Computed values

MACE-MPA-0 (machine-learned potential) gives SnGeSi$_{6}$ (I$\bar{4}$) (+1.2% (100) biaxial strain) a volume of 22.8 Å3/atom.

MACE-MPA-0 (machine-learned potential) gives Os2Fe4GaSn (Amm2) (+1.2% biaxial strain in the (010) plane) a volume of 14.0 Å3/atom.

DFT (r2SCAN) gives Ca$_{4}$ZnO$_{5}$ (calcium zinc oxide) (I4) (+0.5% (001) biaxial strain) a volume of 13.2 Å3/atom.

DFT (PBEsol) gives GdAuAl4Ge2 (R-3m) a volume of 19.6 Å3/atom.

DFT (r2SCAN) predicts that TiCrSiC$_{3}$ (P3m1) has a volume of 11.5 Å3/atom.

hybrid DFT (HSE06) gives Cs2Hg2Br2I3Cl (Pm) (remark: doubtful: it relaxed to a cell whose proportions differ from the given one's by over 8%) a volume of 48.8 Å3/atom.

PET-MAD-S 1.6 (machine-learned potential) predicts that In$_{2}$Te (indium telluride) (Fmm2) has a volume of 32.8 Å3/atom.

hybrid DFT (HSE06) predicts that Be$_{4}$ZnS$_{5}$ (beryllium zinc sulfide) (I$\bar{4}$m2) has a volume of 15.3 Å3/atom.

r2SCAN+D3(BJ) gives NbOBrI$_{2}$ (C2/m) (-1% (010) biaxial strain) a volume of 28.8 Å3/atom.

DFT (r2SCAN) predicts that Mo$_{3}$S$_{4}$ (molybdenum sulfide) (R$\bar{3}$) (under an applied pressure of 6 GPa) has a volume of 18.0 Å3/atom. Measurements on Mo3S4 (R-3) at ambient pressure find a volume of 18.99 Å³/atom (diffraction).

DFT (PBEsol) predicts that Au$_{2}$SnSb$_{2}$ (gold tin antimonide) (R$\bar{3}$m) (+3% (0001) biaxial strain) has a volume of 23.8 Å3/atom.

hybrid DFT (HSE06) predicts that Hf$_{6}$Co$_{4}$Cu$_{5}$Au intermetallic (Amm2) (uniaxial [001] strain of -1.6%) has a volume of 15.6 Å3/atom.

DFT (PBEsol) predicts that UGa$_{2}$ intermetallic (P6/mmm) (remark: doubtful: the cell's symmetry or starting geometry may have kept it from a lower structure) has a volume of 17.9 Å3/atom. Measurements on it find a volume of 20.52 Å³/atom (diffraction).

DFT (PBEsol) gives CaCuAs (calcium copper arsenide) (I4$_{1}$md) a volume of 19.7 Å3/atom.

rigid-ion Morse (force field) predicts that Al2TiO5 (Pnnm) (at 10 GPa) has a volume of 11.0 Å3/atom.

SCAN+rVV10 gives Te3As4 (R-3m) (-2.4% biaxial strain in the (0001) plane) a volume of 24.5 Å3/atom.